Crystal	Symmetry	Case	Method	Remark	Result	experiment
InAl$_{2}$As$_{2}$Sb	Cm	-	DFT-HSE06	-	mean electron effective mass 0.10 m_e	-
KMnF3	I4/mcm	+3% uniaxial strain along [001], other dimensions held	PET-OMat-S+D3(BJ) (machine-learned potential)	not the ground state	energy relative to the unstrained cell 4.564 meV/atom; uniaxial stress, positive in tension 3.077 GPa	-
Hf$_{2}$Sn$_{3}$Te$_{10}$	P$\bar{3}$m1	-1% biaxial strain in the (0001) plane	r²SCAN+D3(BJ)	-	density of states within about 0.4 eV of the Fermi level 0.292 states/eV per atom; energy relative to the unstrained cell 1.849 meV/atom; mean in-plane stress, positive in tension -0.977 GPa	-
Ca$_{3}$PdCu	P2$_{1}$/m	-	v2-sregTM	-	density of states within about 0.2 eV of the Fermi level 0.484 states/eV per atom	-
Ni$_{8}$PdAu$_{3}$	P$\bar{6}$m2	-	DFT-r2SCAN	-	density 12.34 g/cm³; mean distance to the nearest neighbour 2.465 Å; lattice constant a 4.236 Å; lattice constant c 10.10 Å; mean distance from the Pd site to its 11 nearest neighbours 2.620 Å	-
PtSSe	P6$_{3}$mc	-	DFT-HSE06	-	theoretical band gap 1.0 eV	-
Sn$_{3}$Ge$_{4}$Si$_{3}$	Imm2	+1.5% biaxial strain in the (001) plane, other dimensions held	DFT-r2SCAN	-	energy relative to the unstrained cell 4.961 meV/atom; mean in-plane stress, positive in tension 2.148 GPa	-
SrCaFeGeO6	F-43m	on the lattice of SrCaFeSnO6	BEEF-vdW	-	net magnetic moment 0.4 μB/atom	-
Ga$_{2}$TeSe	P$\bar{3}$m1	-	GW (G₀W₀@r²SCAN)	doubtful: the result may owe much to the strain of another method's geometry	theoretical band gap 1.3 eV	GaTe0.5Se0.5 (alloy, monoclinic, C2/m): band gap = 1.8 eV (nanostructure, photoluminescence)
Zr$_{5}$MoCu$_{2}$	I4/mmm	on the lattice of Ti5MoCu2	DFT-r2SCAN	-	density of states within about 0.2 eV of the Fermi level 0.855 states/eV per atom	-
Cd$_{2}$Zn$_{2}$SeTe$_{3}$	Pmm2	-	HSEsol	doubtful: it includes the strain energy of another functional's geometry	energy relative to the Fmm2 order 2.882 meV/atom	-
BeZn$_{2}$Se$_{2}$Te	P3m1	-	DFT-HSE06	-	lattice constant a 4.013 Å; lattice constant c 19.69 Å; density 5.143 g/cm³; mean distance to the nearest neighbour 2.391 Å; shortest distance from Te to its first shell of neighbours 2.455 Å; longest distance from Te to its first shell of neighbours 2.636 Å	-
Ca$_{2}$GaO$_{3}$Br	P4/nmm	at 9 GPa	DFT-r2SCAN	-	mean electron effective mass 0.60 m_e	-
Pd2NiSiGe2	P-4m2	-	DFT-r2SCAN	-	formation energy -0.2 eV/atom	-
LaTlS2	R-3m	-	PBEsol+U	-	mean electron effective mass 1.05 m_e	-
Ir$_{4}$HgTl$_{3}$	P4/mmm	-	MACE-MPA-0 (machine-learned potential)	-	lowest optical phonon at the zone centre (negative if imaginary) 57.76 cm⁻¹	-
Fe$_{2}$Mn	C2/m	+3% uniaxial strain along [010], other dimensions held	PBEsol+DMFT	-	largest lasting moment of a d shell in the paramagnet 0.934 μB; largest instantaneous moment of a d shell 2.281 μB; mass enhancement of the quasiparticles 2.172	-
zinc-blende CdSe	F-43m	-	DFT-PBEsol	-	Poisson's ratio (Hill average) 0.367; longitudinal speed of sound in a polycrystal 3.599 km/s; transverse speed of sound in a polycrystal 1.650 km/s; elastic Debye temperature 181.7 K	CdSe (P63mc): Poisson's ratio = 0.37, longitudinal speed of sound = 3.86 km/s (single crystal, 300 K, piezoelectrically active mode), Debye temperature = 180 K; CdSe (hexagonal, class 6mm, P63mc): transverse speed of sound = 1.54 km/s (piezoelectrically stiffened shear mode v4D)
Ti$_{3}$Au$_{3}$Zn$_{3}$Al$_{2}$Ga	P$\bar{1}$	P-1 order with 44% unlike pairs	DFT-r2SCAN	-	density of states within about 0.4 eV of the Fermi level 0.548 states/eV per atom; energy relative to the P-1 order with 67% unlike pairs -1.789 meV/atom	-
HfCuGa$_{2}$	Cmcm	at 4 GPa	DFT-r2SCAN	-	theoretical band gap 0.0 eV	-
Ir$_{7}$Mn$_{2}$	P$\bar{3}$1m	-	DFT-HSE06	not the ground state	density of states within about 0.2 eV of the Fermi level 0.501 states/eV per atom; spin polarisation near the Fermi level 44.73 %; largest spin moment on one atom 4.159 μB	-
VZr$_{3}$S$_{7}$Se	P3m1	-	TM	-	largest spin moment on one atom 1.321 μB	-
Ga2AlB2As5	Cm	+0.5% biaxial strain in the (010) plane	DFT-r2SCAN	-	hole mass (harmonic mean over directions) 0.205 m_e; energy relative to the unstrained cell 0.678 meV/atom; mean in-plane stress, positive in tension 1.133 GPa	-
Ti3WN6	Cmc21	-	DFT-HSE06	-	theoretical band gap 1.9 eV	-